Fr2MnI2Cl4 (I4/mmm), -0.5% biaxial strain in the (001) plane / HSE / highest spin magnetic moment among all atomic sites: 3.487 μB / E(ε) − E(0): 2.130 meV per atom / average in-plane stress (σ_xx + σ_yy)/2 (tensile > 0): 0.381 GPa
NiSnF6 (R-3), at 2.5 GPa / LDA+U / highest spin magnetic moment among all atomic sites: 1.837 μB
Mn₂CoAl (F4̄3m), +1.5% (110) biaxial strain / HSE (remark: doubtful: the run may have ended in a false, metastable or unconverged electronic or spin state) / highest spin magnetic moment among all atomic sites: 3.781 μB
VSeBr (P2₁/m), pressurized to 4 GPa / revTPSS / highest spin magnetic moment among all atomic sites: 1.911 μB
oxygen (O) (P4₂/mnm) / r²SCAN+D3(BJ)-ATM / highest spin magnetic moment among all atomic sites: 0.659 μB
ilmenite-type MnNiO₃, -2% (0001) biaxial strain / r²SCAN / highest spin magnetic moment among all atomic sites: 2.503 μB / E(ε) − E(0): 9.803 meV per atom / average in-plane stress (σ_xx + σ_yy)/2 (tensile > 0): -8.585 GPa; vs lab value: unstrained MnNiO3 (R-3): ordered moment 2.2 μB (for Mn, neutron diffraction)
GdCuO₂ (P6₃/mmc), -1% (0001) biaxial strain / HSE / highest spin magnetic moment among all atomic sites: 6.933 μB / E(ε) − E(0): 1.995 meV per atom / average in-plane stress (σ_xx + σ_yy)/2 (tensile > 0): -2.008 GPa
MnAlF₅ (Immm), +0.8% (100) biaxial strain / mTASK / highest spin magnetic moment among all atomic sites: 4.758 μB; vs lab value: unstrained MnAlF5 (phase not stated): ordered moment 4.05 μB (for Mn, 1.2 K)
VSnS₃Se (Pm) / HSE06+D3(BJ) / highest spin magnetic moment among all atomic sites: 1.234 μB
Ba2LaRuO6 (R-3) / TASK (remark: not the ground state) / highest spin magnetic moment among all atomic sites: 2.175 μB; vs lab value: Ba2LaRuO6 (P-1): ordered moment 1.96 μB (powder, for Ru, neutron diffraction)
VClBr₃ (Pmn2₁), pressurized to 3 GPa / r²SCAN+D3(BJ) / highest spin magnetic moment among all atomic sites: 0.976 μB
Pb2CoZnO2Se2 (P3m1) / DFT-LDA (remark: not the ground state) / highest spin magnetic moment among all atomic sites: 2.227 μB
KSc2FeO6 (R-3) / PBEsol+SOC / highest spin magnetic moment among all atomic sites: 2.264 μB / highest atom-resolved orbital moment m_L in absolute value: 0.002 μB
K₂MoCl₄Br₂ (I4/mmm) / HSE / highest spin magnetic moment among all atomic sites: 1.515 μB
LiYNiSi (F4̄3m), fixed LiYPdSi cell / rSCAN / highest spin magnetic moment among all atomic sites: 0.000 μB
vanadium ditelluride (VTe₂) (P6̄m2), +1% (0001) biaxial strain / rVV10 / highest spin magnetic moment among all atomic sites: 1.031 μB / E(ε) − E(0): 1.558 meV per atom / average in-plane stress (σ_xx + σ_yy)/2 (tensile > 0): 0.969 GPa